Simulation summary

HISS run on Au2CrO2 (P-3m1), (0001) biaxial strain, ε = -1% (remark: doubtful: the k-mesh, or the interpolation on it, may be too coarse) finished: net magnetic moment = 0.60 μB/atom
PBEsol+SOC run on Ba3Ti2Te6 (I4/mmm) finished: net magnetic moment = 0.13 μB/atom
r²SCAN+rVV10 run on Sr2Fe3O5 (Cmmm), on the lattice of Sr2Cu3O5 finished: net magnetic moment = 1.08 μB/atom
optB88-vdW run on Fe2NiPb (F-43m) finished: net magnetic moment = 1.31 μB/atom
r²SCAN run on Ca4CdCuO6 (C2/m) finished: net magnetic moment = 0.08 μB/atom
TPSS run on MgHg2MnTe4 (P-4m2) (remark: not the ground state) finished: net magnetic moment = 0.62 μB/atom
r²SCAN run on L12 Fe3Ga (Pm-3m), -1% biaxial strain in the (001) plane finished: net magnetic moment = 1.81 μB/atom
SCAN+rVV10 run on Mo2VC (P63/mmc) finished: net magnetic moment = 0.20 μB/atom
LAK run on FeMo3Al2 (P3m1) (remark: not the ground state; doubtful) finished: net magnetic moment = 0.35 μB/atom
N12 run on PrPt5 (Cmmm) finished: net magnetic moment = 0.36 μB/atom
LDA run on MnCu2Al Heusler alloy finished: net magnetic moment = 0.81 μB/atom; vs experiment: saturation moment per atom = 0.9 μB (single crystal, 4 K, vibrating sample magnetometer)
r²SCAN run on TiFeO3 (Amm2) finished: net magnetic moment = 0.80 μB/atom
PBEsol+SOC run on CrAu5 (P2/m) (remark: not the ground state) finished: net magnetic moment = 0.70 μB/atom
optB86b-vdW run on LaMn2Ge2N (Cmmm), +2% biaxial strain in the (001) plane finished: net magnetic moment = 0.00 μB/atom
BEEF-vdW run on FeCo2Ga4 (I4/mmm) finished: net magnetic moment = 0.00 μB/atom
LDA run on L11 CuNi (remark: doubtful) finished: net magnetic moment = 0.04 μB/atom